* Na7Co2O6 (C2/c): r2SCAN calculated band-gap energy 0.00 eV
* chalcopyrite ZnGeAs2 (I-42d): r2SCAN+rVV10 volume 22.3 Å³ per atom [experiment: volume = 22.40 Å³/atom (diffraction)]
* A15 trivanadium silicide (Pm3̄n, no. 223): B3LYP V spin moment 0.08 μ_B
* rubidium hexaiodotellurate (Fm3̄m, no. 225): rVV10 calculated minimum vertical gap between the valence and conduction bands 1.29 eV